DFT results

In the lab, Cu3PS4 (Pmn21) shows a = 7.289, b = 6.334, c = 6.083 Å (single crystal, 296 K, single-crystal XRD, on the paper's own axes). At the GGA-PBEsol level, Cu3PS4 (Pmn21) shows a lattice parameter a of 7.182 angstrom, a cell length b of 6.261 angstrom, a unit-cell parameter c of 6.011 angstrom, a theoretical density of 4.298 g/cm3 and an avg. NN distance rNN of 2.156 angstrom.
At the GGA-PBE level, Ba2 Nb1 O6 Sn1 (P4/mmm, tetragonal) (biaxially strained by +0.75% in the (001) plane) shows a lattice parameter a of 4.233 angstrom, a unit-cell parameter c of 8.441 angstrom, a theoretical density of 6.392 g/cm3, an avg. NN distance rNN of 2.242 angstrom, a minimum first-shell distance around Nb of 1.958 angstrom and a longest Nb–neighbour distance in the first coordination sphere of 2.117 angstrom.
At the GGA-PBEsol level, C2 Si1 Ti1 (P3m1, trigonal) (6 GPa) shows a theoretical smallest valence-to-conduction band gap at the same k-point of 1.291 eV.
As measured, AlN (P63mc) has a shear modulus of 131 GPa, a Young's modulus of 310 GPa (hexagonal), a C11 of 411 GPa (wurtzite, single crystal, Brillouin scattering), a C12 of 148.5 GPa (single crystal, ultrasonic pulse-echo), a C13 of 99 GPa and a C33 of 395 GPa (hexagonal, single crystal, 298 K). According to PET-MAD-S 1.6+D3(BJ) (machine-learned potential), aluminum nitride has a polycrystalline shear modulus in the Voigt-Reuss-Hill approximation of 127.2 GPa, a modulus of elasticity (Hill average) of 314.5 GPa, an elastic constant C11 of 385.4 GPa, an elastic constant C12 of 123.7 GPa, an elastic constant C13 of 102.0 GPa and an elastic constant C33 of 363.8 GPa.
At the GGA-PBEsol level, Hf1 N4 Ta3 (R3̄m, rhombohedral) (2 GPa) shows a mean density of states in a window of roughly ±0.2 eV centred on EF of 0.395 states/eV per atom.
According to r2SCAN+rVV10, C2 Hf2 N1 Nb1 (P3m1, trigonal) has a mean density of states in a window of roughly ±0.2 eV centred on EF of 0.244 states/eV per atom.
At the PBE+D3(BJ) level, Hf1 Se4 V1 (P2/m, monoclinic) (biaxially strained by -1.5% in the (100) plane) shows a longest Hf–neighbour distance in the first coordination sphere of 2.623 angstrom and an out-of-plane strain normal to (100) of 0.949 %.
In experiments on unstrained Gd2O3 (Ia-3), the volume is 15.70 Å³/atom (diffraction). At the rigid-ion Morse (force field) level, B-type gadolinium oxide (biaxially strained by -2.4% in the (001) plane) shows an average volume per atom of 14.3 Å^3/atom.